When the sodium nickel oxide NaNi2O4 [P2/m, No. 10] is calculated with r2SCAN+U, the V/N is 10.9 Å^3/atom.
Measurements on CuBr (F-43m) find a volume of 23.03 Å³/atom (diffraction). We ran HSE06+D3 on gamma-copper(I) bromide [F-43m, No. 216] and found that its V/N is 22.2 Å^3/atom.
When β-zinc oxalate is calculated with r2SCAN, the V/N is 10.4 Å^3/atom.
We ran r2SCAN on the calcium beryllium zirconium oxide Ca7BeZr12O32 [Cm, No. 8] and found that its V/N is 14.3 Å^3/atom.
When Ni3O(OH)4 [C2/m] is calculated with r2SCAN+U, the V/N is 8.2 Å^3/atom.
Experimentally, C6H4O4N2 (P21/c) has a volume of 10.42 Å³/atom (diffraction). We ran r2SCAN+rVV10 on C6H4O4N2 [P2_1/c, No. 14] and found that its V/N is 9.9 Å^3/atom.
When CdAsP [Pna2_1, No. 33] is calculated with HSE06, the V/N is 25.4 Å^3/atom.
When Li2Zn2W2O9 [P-3c1] is calculated with HSE06, the V/N is 10.9 Å^3/atom.
When the barium cobalt silicide BaCoSi2 [Pmmn, No. 59] is calculated with r2SCAN, the V/N is 20.2 Å^3/atom.
We ran r2SCAN on SrNi4Cu8 [I4/mmm] and found that its V/N is 12.9 Å^3/atom.
We ran r2SCAN+rVV10 on LiGeSbTe3 [Cm, No. 8] and found that its V/N is 28.0 Å^3/atom.
We ran LDA on SrNi4Sn2 intermetallic [I4/mcm, No. 140] and found that its V/N is 16.1 Å^3/atom.